Simulation summary

tetragonal CaSSeY (space group P4/mmm, No. 123), 1/1 SL; rMS-RPBEl; DOS within ~0.4 eV of E$_{F}$ 0.297 states/eV per atom
hexagonal Cu$_{5}$In (space group P-62m, No. 189); MACE-MPA-0 (machine-learned potential); formation energy 0.01 eV atom⁻¹
rhombohedral magnesium carbodiimide (space group R-3m, No. 166); DFT-HSE06; effective mass of electrons 0.86 m₀
trigonal AlBiCsH (space group P3m1, No. 156); DFT-r2SCAN; effective mass of electrons 0.08 m₀
tetragonal FeNb$_{2}$ (space group I4/mmm, No. 139); DFT (LDA); net magnetization 0.17 Bohr magnetons per atom
orthorhombic C$_{2}$CrV$_{4}$Zr (space group Amm2, No. 38), 1/1 SL; revTPSS (remark: doubtful: it includes the strain energy of another functional's geometry); formation energy -0.28 eV atom⁻¹
tetragonal PdTa$_{2}$ (space group I4/mcm, No. 140); SCAN; 589 nm reflectivity 59.75 %; refractive index at 589 nm 3.212; extinction coefficient k at 589 nm 3.766; refractive index at 193 nm 1.696; extinction coefficient k at 193 nm 2.076
Hf3Ti3Al2 (space group Pmm2), 1 + 1 superlattice; DFT (LDA) (remark: doubtful: it includes the strain energy of another functional's geometry); formation energy -0.20 eV atom⁻¹
CaSi2 (space group I41/amd); DFT-PBEsol; DOS within ~0.4 eV of E$_{F}$ 0.278 states/eV per atom
epsilon-tantalum(III) nitride (space group P-62m, No. 189); DFT-r2SCAN; V/N 11.4 Å3/atom [measured: volume 11.34 Å³/atom (diffraction)]
rhombohedral HfO$_{6}$SnZn$_{2}$ (space group R3, No. 146), 2/2 SL; MS-B86bl; effective mass of electrons 0.29 m₀
cubic Cu$_{3}$Pt (space group Pm-3m, No. 221); r2SCAN-L (remark: doubtful: it includes the strain energy of another functional's geometry); formation energy -0.13 eV atom⁻¹ [measured: formation enthalpy -0.112 eV per atom]
cubic ordered RhAl$_{0.5}$In$_{0.5}$ (space group Fm-3m, No. 225), 1/1 SL; RPA@r2SCAN; formation energy -0.71 eV atom⁻¹
TaNbMo8 (space group P4/m), 1 + 1 superlattice; DFT-r2SCAN; theoretical energy band gap 0.00 eV
monoclinic AgAuTi$_{2}$ (space group P2/m, No. 10), 2/2 SL; v2-sregTM; net magnetization 0.55 Bohr magnetons per atom
Co4Fe (space group R-3m); MACE-MPA-0 (machine-learned potential); formation energy 0.05 eV atom⁻¹
orthorhombic MnNNi (space group P2$_{1}$2$_{1}$2, No. 18), 2/2 SL; DFT-r2SCAN; DOS within ~0.4 eV of E$_{F}$ 0.516 states/eV per atom; DOS spin polarization near E$_{F}$ 0.06 %; max. atomic spin moment m$_{s}$ 2.455 μB
Fe2MnPt2Ni (space group P4mm); DFT-PBEsol (remark: not the ground state); net magnetization 1.76 Bohr magnetons per atom
4H-GeC (space group P63mc); DFT-r2SCAN; V/N 11.9 Å3/atom
monoclinic ordered Sc$_{0.5}$In$_{0.25}$Al$_{0.25}$N (space group Pm, No. 6); WC; effective mass of electrons 0.25 m₀
rutile TiO2 (space group P42/mnm); HSE06+BSE; 589 nm reflectivity 21.67 %; refractive index at 589 nm 2.742 [measured: refractive index 2.616 (rutile, at 589 nm, lower of two principal indices)]
orthorhombic MnNiSi (space group Pnma, No. 62); DFT-HSE06 (remark: doubtful: it includes the strain energy of another functional's geometry); formation energy -0.40 eV atom⁻¹
triclinic Ag$_{2}$AsS$_{4}$Sn (space group P1, No. 1); DFT-PBEsol; DOS within ~0.4 eV of E$_{F}$ 0.366 states/eV per atom
orthorhombic CoRhRu (space group Pmm2, No. 25); TM (remark: doubtful: it includes the strain energy of another functional's geometry); formation energy 0.12 eV atom⁻¹
2H-metallic silver; EAM (force field); bulk modulus K 105 GPa [measured: Ag (phase not stated): bulk modulus 103.6 GPa (293 K, cubic, from single-crystal elastic constants)]
ScNbCN (space group P-3m1), 4 + 4 superlattice; PET-OMat-S (machine-learned potential); formation energy -1.07 eV atom⁻¹
delafossite copper(I) aluminate (space group R-3m, No. 166); BLYP; V/N 10.6 Å3/atom [measured: volume 10.04 Å³/atom (diffraction)]
VCoSi (space group P63/mmc); DFT-r2SCAN; calculated density 6.604 g/cm³; mean NN distance 2.374 angstrom; unit cell dimension a 4.004 angstrom; lattice parameter c 4.997 angstrom; mean nearest-neighbour (NN) distance of cobalt for a coordination number of 3 2.312 angstrom
Ta2Nb2C3 (space group R3m), 4 + 4 superlattice; PET-OMat-S (machine-learned potential); V/N 12.5 Å3/atom
tetragonal CLaNb$_{2}$Si$_{2}$ (space group P4/mmm, No. 123); MACE-MPA-0 (machine-learned potential); formation energy -0.68 eV atom⁻¹
orthorhombic Br$_{2}$Cl$_{2}$Li$_{2}$Mn (space group Cmmm, No. 65), 1/1 SL; SevenNet-l3i5 (machine-learned potential); bulk modulus K 20 GPa
Ni3Au (space group C2/m); DFT-PBEsol; V/N 12.2 Å3/atom